DFT results

trigonal CaInO₆I [P312] by GAM → bulk modulus K 87 GPa
CrB-type HfNi by DFT-HSE06 (remark: doubtful: it includes the strain energy of another functional's geometry) → enthalpy of formation -0.5 eV per atom [measured: formation enthalpy -96.7 kJ/mol (by direct synthesis calorimetry)]
KAlSi [P-6m2] by GAM → lowest Γ-point phonon frequency excluding acoustic modes (imaginary reported as negative) 102.1 cm⁻¹
Rh2ZnIn [P4/mmm] by optB88-vdW → mean atomic volume 15 Å^3/atom
orthorhombic Ca₄SeTe₃ [Cmmm] by mBEEF → mean atomic volume 32 Å^3/atom
orthorhombic TaNbNi₆ [Cmmm] by DFT-PBEsol → calculated electronic band gap 0.0 eV
rhombohedral BaCu₂Ni [R3m], with the lattice vectors of BaIr₂Ni by DFT-r2SCAN → ρph(300 K) in the ab plane 8.964 micro-ohm cm, c-axis ρe-ph at room temperature 45.26 micro-ohm cm, electron-phonon coupling strength λ 0.230, electronic mean free path at room temperature 11.31 nm
tetragonal MgCo₂P₂ [I4/mmm] by SevenNet-l3i5 (machine-learned potential) → bulk modulus K 154 GPa
tetragonal ScZrNiZn [P4mm] by DFT-PBEsol → mean atomic volume 17 Å^3/atom
orthorhombic ditantalum pentoxide (Ta₂O₅) [Cmmm] by vdW-DF2 → mean atomic volume 15 Å^3/atom [measured: Ta2O5 (Pmmm): volume 12.73 Å³/atom (diffraction)]
AgHSe [Aem2] by PET-OMat-S+D3(BJ) (machine-learned potential) → lowest Γ-point phonon frequency excluding acoustic modes (imaginary reported as negative) 45.33 cm⁻¹
cubic ZrMoZn₄ [F4̄3m] by DFT-PBEsol → mean atomic volume 15 Å^3/atom